DFT results

With vdW-DF3-opt1, we obtain for Mg$_3$Zn$_3$Se$_5$Te [P3m1] an electron effective mass m* of 0.13 m_0.
With DFT-HSE06, we obtain for rocksalt PbSe [Fm$\bar{3}$m] (-3.6% [111] uniaxial strain, lateral dimensions fixed) a calculated band-gap energy of 0.39 eV. In experiments on unstrained PbSe (Fm-3m), the band gap is 0.27 eV (powder, diffuse reflectance).
With SevenNet-0 (machine-learned potential), we obtain for Ca$_2$Si$_3$O$_8$ [C2/m] a lowest zone-centre optic mode frequency (negative when imaginary) of 136.7 1/cm.
With MACE-MPA-0 (machine-learned potential), we obtain for V2Fe [Cmcm] (on the lattice of Ti2Fe) (remark: without LO-TO splitting) a highest-frequency Γ mode without LO–TO splitting of 187 1/cm.
Calculations on CaSiTeO$_6$ [P$\bar{6}$c2] (ε_[0001] = +1.5%, uniaxial) with DFT-r2SCAN yield an ε$_s$ of 8.9.
With DFT-r2SCAN, we obtain for Li2InO2F [P-3m1] (remark: doubtful) a directional harmonic mean hole mass ⟨1/m$_h$*⟩⁻¹ of 1.306 m_0.
Calculations on CaMg$_2$NAs [P4/mmm] (constrained to the CaMg$_2$NSb lattice) with N12-SX yield a calculated minimum direct band gap of 0.541 eV.
Calculations on La$_2$Sc$_3$P$_4$As [Imm2] with DFT-HSE06 yield a formation energy of -1.60 eV/atom.
Calculations on β-As$_2$Te$_3$ [R$\bar{3}$m] (biaxially strained by -1.6% in the (0001) plane) with rVV10 yield a strain-induced change in total energy of 3.621 meV per atom and an average in-plane stress (σ$_{xx}$ + σ$_{yy}$)/2 (tensile > 0) of -1.252 GPa.
Calculations on Bi$_3$AlO [Pm$\bar{3}$m] with MACE-MPA-0 (machine-learned potential) (remark: without LO-TO splitting) yield a highest-frequency Γ mode without LO–TO splitting of 147 1/cm.
Calculations on SrGe [P2$_1$/m] with optB88-vdW yield a density of states within about 0.4 eV of the Fermi energy of 0.421 states/eV per atom.
With DFT-HSE06, we obtain for Zr$_6$PtBiSb [P$\bar{6}$] a density of states within about 0.4 eV of the Fermi energy of 0.504 states/eV per atom, a Hill shear modulus of 68.18 GPa, an E$_{VRH}$ of 172.7 GPa, a maximum zone-centre vibrational frequency of the computational cell of 222.7 1/cm, an energy relative to the composition-weighted average of Zr$_6$PtSb$_2$ and Zr$_6$PtBi$_2$ in their P$\bar{6}$2m forms of -0.978 meV per atom and a VRH Poisson's ratio of 0.267.